BaMg2Mo3O12 (space group R-3c)
functional: r²SCAN+U
cell volume per atom: 17.3 Å³ per atom

1T-MnO2, compare: structure
functional: DFT-PBEsol
V_0 (PBEsol): 12.01 Å³ per atom
E_form at the PBEsol level: -1.654 eV atom⁻¹
largest magnetic moment on any atom in GGA-PBEsol: 2.47 Bohr magnetons
expt.: MnO2 (P42/mnm): volume = 9.25 Å³/atom (diffraction); MnO2 (phase not stated): formation enthalpy = -518 kJ/mol (298 K)

Ca2I2SnTe2 (space group R-3m)
functional: DFT-PBE
ΔE_f: -1.24 eV atom⁻¹

CrI6La2O (space group P2_1/m)
functional: r²SCAN+U
ΔE_f: -1.72 eV atom⁻¹

CuGa2Li (space group Fm-3m)
functional: DFT-r2SCAN
total magnetic moment per atom: 0.00 μ_B/atom

B4CoFe2Mn (space group Pm)
functional: DFT-PBE
total magnetic moment per atom: 0.54 μ_B/atom

Cl4Li2Pd (space group C2/m)
functional: HSEsol
computed minimum direct band gap: 2.90 eV
ρ: 3.13 g/cm³
ΔE vs. competing phases: 23 meV per atom

Cl2O4S2 (space group P1)
functional: DFT-HSE06
computed bandgap energy: 5.38 eV